the copper palladium sulfide CuPdS₂ (space group #131) was studied in r²SCAN, where its ΔEf equals -0.35 eV atom⁻¹. the Nb-W-Mo compound Nb₃WMo (space group #12) was studied in r²SCAN, where its modulus of rigidity equals 65 GPa and its Young's modulus (Y) equals 178 GPa. a Mg₂Si₅N₈(310) slab (space group #9) was studied in r²SCAN, where its surface energy equals 2.31 J/m^2. Ca₂PN₃ (space group #64) was studied in DD-RSH-CAM, where its calculated Eg equals 4.68 eV. chalcopyrite copper aluminum selenide was studied in DD-r2SCANH with spin-orbit coupling, where its offset of the lowest direct gap above the band gap computed with DD-r²SCANH equals 0.00 eV. LiBSe₂ (space group #122) was studied in r²SCAN, where its modulus of rigidity equals 32 GPa and its Young's modulus (Y) equals 81 GPa. Cd2GeO4 (space group Fd-3m) was studied in AFQMC on the volume (with the RPA's size correction), where its B0 (AFQMC) equals 179 GPa, its volume from auxiliary-field quantum Monte Carlo equals 12.41 Å^3/atom and its relative change in cell volume on going from DFT to auxiliary-field QMC equals -0.9 %. Experiment gives Cd2GeO4 (Pnma) a volume of 13.54 Å³/atom (diffraction). an inverse spinel diiron nickel tetraoxide(013) slab (space group #74) was studied in r2SCAN+U (remark: may be polar), where its surface energy equals 1.68 J/m^2. delta-dinickel silicide was studied in r²SCAN, where its mass per unit volume equals 7.56 g/cc, its ΔE vs. competing phases equals -44 meV per atom, its cohesive energy of the solid equals 5.19 eV atom⁻¹ and its total DOS at the Fermi energy equals 0.47 per eV per atom. When it is measured, the density is 7.51 g/cm³ (orthorhombic, calculated from X-ray lattice constants). the strontium vanadium hydride SrV₂H₆ (space group #191) was studied in r²SCAN, where its net magnetic moment μ equals 0.00 μ_B/atom. the thorium cobalt silicide ThCoSi₃ (space group #107) was studied in r²SCAN, where its volume equals 16.3 Å^3/atom. the lanthanum manganese germanide LaMn₆Ge₆ (space group #191) was studied in r²SCAN, where its volume equals 15.2 Å^3/atom. Within r²SCAN, the lanthanum indium oxide La₂InO₂ (space group #139) is found to have a ΔEf of -2.66 eV atom⁻¹. Within r²SCAN, a CaCu5-type Ni₅Th(303̄1) slab is found to have a work function Φ of 3.95 eV. the hafnium titanium nitride HfTi₅N₅ (space group #12) was studied in r²SCAN, where its mass per unit volume equals 6.84 g/cc, its ΔE vs. competing phases equals 36 meV per atom, its cohesive energy of the solid equals 6.69 eV atom⁻¹ and its total DOS at the Fermi energy equals 0.50 per eV per atom. Within r2SCAN+rVV10, InSbS₂ (space group #166) is found to have a volume of 24.6 Å^3/atom. the lead titanium oxide PbTi₂O₆ (space group #162) was studied in r²SCAN, where its modulus of rigidity equals 87 GPa and its Young's modulus (Y) equals 225 GPa. Ga₃AgAs₂Se₂ (space group #115) was studied in r²SCAN, where its mass per unit volume equals 5.43 g/cc, its ΔE vs. competing phases equals 17 meV per atom and its cohesive energy of the solid equals 3.25 eV atom⁻¹. CoRu7 (space group P-6m2) was studied in r²SCAN, where its compression modulus equals 314 GPa. Within PBEsol+DMFT at 600 K with a fixed double counting, paramagnetic, Lu2IrGe2 (space group C2/m) is found to have a band gap of the paramagnetic state from DMFT of 0.0 eV, a DMFT mass enhancement of 1.00, a DMFT Sommerfeld coefficient per mole of formula units of 4.9 mJ/(mol K²), an instantaneous local moment (DFT+DMFT) of 1.27 Bohr magnetons and a long-time local moment from DMFT of 0.00 Bohr magnetons. Within HSE, the strontium vanadium oxide Sr₄V₄O₁₁ (space group #15) is found to have a net magnetic moment μ of 0.00 μ_B/atom. LaMgCu2 (space group P63/mmc) was studied in r²SCAN, where its net magnetic moment μ equals 0.00 μ_B/atom. Within r²SCAN, the yttrium cobalt selenide Y₂CoSe (space group #63) is found to have a calculated Eg of 0.00 eV. the magnesium cadmium sulfide MgCd₂S₃ (space group #36) was studied in r2SCAN+rVV10, where its mass per unit volume equals 3.96 g/cc, its ΔE vs. competing phases equals 17 meV per atom and its cohesive energy of the solid equals 3.36 eV atom⁻¹. A (110)-oriented surface of Mn-V-Al compound Mn₂VAl (space group #225) was studied in r²SCAN, where its work function Φ equals 4.50 eV. Ca3Al2O6 (space group C2/m) was studied in HSE, where its calculated direct gap Eg^dir equals 5.36 eV. the yttrium telluride YTe₂ (space group #71) was studied in r2SCAN+rVV10, where its volume equals 30.4 Å^3/atom. the barium platinum silicide BaPt₃Si (space group #99) was studied in r²SCAN, where its volume equals 19.7 Å^3/atom. the strontium titanium oxide Sr₂Ti₆O₁₃ (space group #12) was studied in r²SCAN, where its ΔEf equals -3.35 eV atom⁻¹. the manganese indium carbide Mn₃InC (space group #221) was studied in r²SCAN (remark: the magnetic order is undecided), where its net magnetic moment μ equals 0.00 μ_B/atom. Li2ZnSnTe4 (space group I-42m) was studied in r2SCAN+rVV10, where its calculated Eg equals 0.90 eV. Within r²SCAN, a (033̄2)-oriented surface of lithium magnesium aluminum hydride LiMgAlH₆ (space group #150) is found to have a surface energy of 0.60 J/m^2.